We ran DFT-PBEsol on Cs2CuBiF6 in Fm-3m and found that its volume is 18.1 Å^3/atom.

We ran PET-OMAD-S (machine-learned potential) on ScInSe3 (scandium indium selenide) in I-4m2, No. 119 and found that its volume is 25.8 Å^3/atom.

We ran PET-MAD-S 1.6 (machine-learned potential) on Zr2Ti3N5 (zirconium titanium nitride) in R-3m, No. 166 (-0.5% biaxial strain parallel to (0001)) and found that its volume is 10.5 Å^3/atom.

When NaHZnP2O7 in P-1, No. 2 ([100] axis strained uniaxially by -3%) is calculated with SevenNet-l3i5 (machine-learned potential), the volume is 11.3 Å^3/atom. In experiments on unstrained NaHZnP2O7 (P-1), the volume is 10.75 Å³/atom (diffraction).

We ran rigid-ion Morse (force field) on Li4SiGeO6 in Cm, No. 8 ([001] axis strained uniaxially by +1.2%) and found that its volume is 10.6 Å^3/atom.

We ran DFT-r2SCAN on Zr7P4O8 in P-1, No. 2 ([010] axis strained uniaxially by +1.5%) and found that its volume is 16.3 Å^3/atom.

We ran DFT-PBEsol on alpha-PbO2-type tin(IV) oxide (-2% biaxial strain parallel to (010)) and found that its volume is 11.7 Å^3/atom. Measurements on unstrained SnO2 (P42/mnm) find a volume of 11.91 Å³/atom (diffraction).

We ran DFT-PBE on Rb2LiOs2O6 (rubidium lithium osmium oxide) in R-3, No. 148 and found that its volume is 15.1 Å^3/atom.

When Rb5NaSe3 in P-62m is calculated with DFT-PBE, the volume is 42.7 Å^3/atom.

We ran DFT (LDA) on Ge2SeTe in P2_1/m, No. 11 and found that its volume is 23.9 Å^3/atom.

When intermetallic Cr2Tl in I4/mmm, No. 139 is calculated with DFT-PBEsol, the volume is 14.6 Å^3/atom.

When In3GaAlP5 in Cm is calculated with SevenNet-l3i5 (machine-learned potential), the volume is 24.1 Å^3/atom.